DFT results

## CuSnBi [No. 216], at 1.5 GPa
PET-OMAD-S (machine-learned potential) results
remark: without LO-TO splitting
maximum zone-center phonon frequency (no LO-TO splitting): 114 cm-1

## InGaN₂ [No. 115], -1% biaxial strain in the (100) plane
SCAN0 results
calculated bandgap energy: 2.26 eV
experimental value: In0.5Ga0.5N (alloy, wurtzite, P63mc): band gap 1.75 eV (film, 295 K, optical absorption)

## BaCaZnBiAs [No. 36]
MACE-MPA-0+D3(BJ) (machine-learned potential) results
bulk modulus K: 39 GPa

## Ca₂HfZrSbP₃ [No. 6]
HSE03+SOC results
atomic volume: 22.7 A^3/atom

## NbTe2Br2 [P-1]
HSE06+D3(BJ) results
lowest zone-center optical phonon frequency (negative if imaginary): 65.89 cm-1

## Cd₄Zn₂S₃Se₃ [No. 156]
DFT-LDA results
effective mass of electrons: 0.08 m_e

## SnGe₂Si₅ [No. 25], -1.2% biaxial strain in the (100) plane
OFR2 results
calculated direct band gap: 0.247 eV

## In₄NAs₃ [No. 38]
HSE12+SOC results
atomic volume: 24.5 A^3/atom

## ZrTiPbO₂ [No. 63]
r2SCAN+rVV10 results
density of states N(E) averaged over approximately EF ± 0.4 eV: 0.451 states/eV per atom
DOS spin polarization near EF: 57.45 %
maximum atom-resolved spin moment: 0.825 μ_B
Zr₂PbO₂–Ti₂PbO₂ mixing energy (I4/mmm endmembers as reference): 1.806 meV/atom

## AuCu₂Zn [No. 119]
DFT (PBEsol) results
ρ0λ averaged over transport directions: 7.737 10⁻¹⁶ Ω m²
basal-plane ρλ: 8.152 10⁻¹⁶ Ω m²
ρλ along the c-axis: 7.021 10⁻¹⁶ Ω m²
Poisson's ratio νH in the Hill approximation: 0.383
longitudinal wave speed cL in a polycrystal: 4.143 km/s
vt (polycrystal): 1.801 km/s

## Mg₄S₅O₃ [No. 146]
r2SCAN+D3(BJ)-ATM results
harmonic mean of the directional hole effective masses: 1.532 m_e
largest normal-mode wavenumber at the simulation cell's Brillouin-zone center: 660.3 cm-1
MgO₂–MgS₂ mixing energy (Pa3̄ endmembers as reference): 25.64 meV/atom

## Si₄As₇N [No. 146]
DFT (PBEsol) results
E_form: 0.05 eV/atom